Computed values

PBE predicts that CdMnSSe in P3m1 (spins ferromagnetic) has an elastic constant C33 of 82.47 GPa and an elastic constant C44 of 13.28 GPa.
PBE+D3(BJ) gives ReSSe in #2 (+2% biaxial strain in the (001) plane, other dimensions held) a calculated lowest direct band-gap energy E_dir of 1.047 eV. Measurements on unstrained ReSSe (alloy, P-1) find an optical gap of 1.39 eV (exciton peak in optical absorption).
PET-OMat-S+D3(BJ) (machine-learned potential) gives ordered In0.75Al0.25Sb in #8 (+3% biaxial strain in the (010) plane) a ΔE vs. the undeformed cell of 14.73 meV atom⁻¹ and an average in-plane normal stress (+ tensile, − compressive) of 2.303 GPa.
PBE0 gives BaO6SnSrZr in #216 a calculated E_g of 6.4 eV.
SevenNet-l3i5 (machine-learned potential) gives AgNO3 in R-3c a formation energy from the elements of 1.3 eV per atom. Measurements on AgNO3 (Pbca) find a formation enthalpy of -124.4 kJ/mol (298 K).
SevenNet-l3i5 (machine-learned potential) gives Ag2AsLiO4 in #121 a mean atomic volume of 14 Å³/atom.
PBEsol gives cubic PbHfO3 in Pm-3m a mean atomic volume of 14 Å³/atom. As measured, PbHfO3 (Pbam) has a volume of 14.10 Å³/atom (100 K, diffraction).
MACE-MPA-0 (machine-learned potential) predicts that monoclinic Cr3Se4 in #12 (+1% uniaxial strain along [010]) has a ΔE vs. the undeformed cell of 0.555 meV atom⁻¹ and an axial stress under uniaxial loading (tensile positive) of 0.874 GPa.
SCAN predicts that 3C-Ag has a bulk modulus B_0 of 112 GPa. In experiments on it, the bulk modulus is 100.7 GPa (298 K, isothermal).
HSEsol gives Hf3Nb2Cr3N8 in Pm (+3% biaxial strain in the (100) plane) a calculated E_g of 0.0 eV.
r²SCAN+D4 predicts that zinc-blende MgSe has a Hill shear modulus of 17.71 GPa, a Young's modulus E in the Hill approximation of 47.66 GPa, an elastic constant C11 of 64.40 GPa, an elastic constant C12 of 44.75 GPa and an elastic constant C44 of 26.27 GPa.
PBEsol predicts that MoNb3O8 in #21 has a density of 6.086 g/cc, an avg. NN distance r_NN of 1.984 Å, a lattice parameter a of 5.649 Å, a cell parameter along the b axis of 8.574 Å, a unit-cell parameter c of 5.663 Å and a mean bond length between the Mo site and its 6 nearest neighbours of 2.067 Å.
PBE predicts that AsGaNi2 in #31 (-1% uniaxial strain along [010]) has a longest Ni–neighbour distance in the first coordination sphere of 2.904 Å and a mean transverse normal strain of 0.409 %.
LDA gives stishovite (SiO2) in P42/mnm a calculated E_g of 5.3 eV. Measurements on SiO2 (P42/mnm) find an optical gap of 8.75 eV (single crystal, 290 K, optical absorption threshold).
r2SCAN predicts that AgAuSn3 in #5 (+4.5% uniaxial strain along [100], other dimensions held) has an avg. NN distance r_NN of 2.848 Å, a minimum first-shell distance around Au of 2.781 Å and a longest Au–neighbour distance in the first coordination sphere of 3.004 Å.
PBE+U predicts that LiO5V2 in #31 has a lattice parameter a of 3.562 Å, a cell parameter along the b axis of 4.944 Å and a unit-cell parameter c of 11.61 Å.
PBE predicts that Pt2NiGe2 in Amm2 (at 5 GPa) has a lattice parameter a of 7.512 Å, a cell parameter along the b axis of 3.393 Å, a unit-cell parameter c of 11.84 Å, a density of 13.08 g/cc, an avg. NN distance r_NN of 2.477 Å and a minimum first-shell distance around Ge of 2.432 Å.
PBEsol gives BaBrI in #216 a wavenumber of the lowest-lying optical phonon at the Brillouin zone centre (negative if imaginary) of 79.08 cm^-1.
PBEsol predicts that O8SiZr3 in #215 has a formation energy from the elements of -3.4 eV per atom.
rev-vdW-DF2 predicts that PdSeS in P21/c (-0.5% biaxial strain in the (001) plane) has a longest Pd–neighbour distance in the first coordination sphere of 2.468 Å and a strain perpendicular to the (001) plane of 0.242 %.
PBEsol gives CCrMo3N3 in #6 (at 6 GPa) a longest Mo–neighbour distance in the first coordination sphere of 2.173 Å and a volume change of -1.543 %.
LDA (VWN) predicts that BrNbP in #156 has a density of states within about 0.2 eV of the Fermi energy of 0.896 states/eV per atom and an average band velocity magnitude at E_F of 2.954 10⁵ m/s.
r2SCAN predicts that Ag3AsS3 in C2/c (-2% uniaxial strain along [001]) has a lattice parameter a of 12.02 Å, a cell parameter along the b axis of 6.417 Å, a unit-cell parameter c of 16.61 Å, a density of 5.431 g/cc, an avg. NN distance r_NN of 2.360 Å and a minimum first-shell distance around Ag of 2.458 Å. When Ag3AsS3 (C2/c) is measured, a = 12.02, b = 6.262, c = 17.08 Å (structure refinement, on the paper's own axes). When unstrained Ag3AsS3 (xanthoconite, C2/c) is measured, the density is 5.53 g/cm³ (X-ray cell).
r2SCAN predicts that Cr3Hf2N6Zr in #38 has a magnetic moment per atom of 0.7 μB per atom.
PBEsol predicts that C2N2S2Sr in #15 (-0.8% uniaxial strain along [010]) has a longest C–neighbour distance in the first coordination sphere of 1.188 Å and a mean transverse normal strain of 0.320 %.
PET-OMat-S (machine-learned potential) gives Bi2Co3In2Pd3 in #25 (-1% biaxial strain in the (010) plane) a ΔE vs. the undeformed cell of 2.505 meV atom⁻¹ and an average in-plane normal stress (+ tensile, − compressive) of -2.185 GPa.
SCAN gives In2Se4Zn in #39 (+2.4% biaxial strain in the (001) plane, other dimensions held) a calculated E_g of 1.2 eV. In the lab, unstrained In2Se4Zn (thiogallate, I-4) shows a band gap of 1.74 eV (300 K, indirect, optical).
PBEsol predicts that Cu2Sc in #139 has a lattice parameter a of 3.254 Å, a unit-cell parameter c of 8.259 Å, a density of 6.535 g/cc and an avg. NN distance r_NN of 2.644 Å.
HSE06@PBE gives cubic SrHfO3 in Pm-3m (at 8 GPa) a calculated lowest direct band-gap energy E_dir of 5.883 eV. In the lab, SrHfO3 (Pnma) shows a band gap of 6.1 eV (film, spectroscopic ellipsometry).
MACE-MPA-0 (machine-learned potential) predicts that AuTe2Tl in #119 (-2.25% biaxial strain in the (001) plane) (remark: without LO-TO splitting) has a highest-frequency Γ mode without LO–TO splitting of 112 cm^-1.
PBEsol gives cubic O3Re (+0.5% biaxial strain in the (110) plane) an average band velocity magnitude at E_F of 8.562 10⁵ m/s, a ΔE vs. the undeformed cell of 0.812 meV atom⁻¹ and an average in-plane normal stress (+ tensile, − compressive) of 2.235 GPa.
r2SCAN predicts that B2Os2Th in #70 (+1% biaxial strain in the (010) plane) (remark: without LO-TO splitting) has a highest-frequency Γ mode without LO–TO splitting of 778 cm^-1.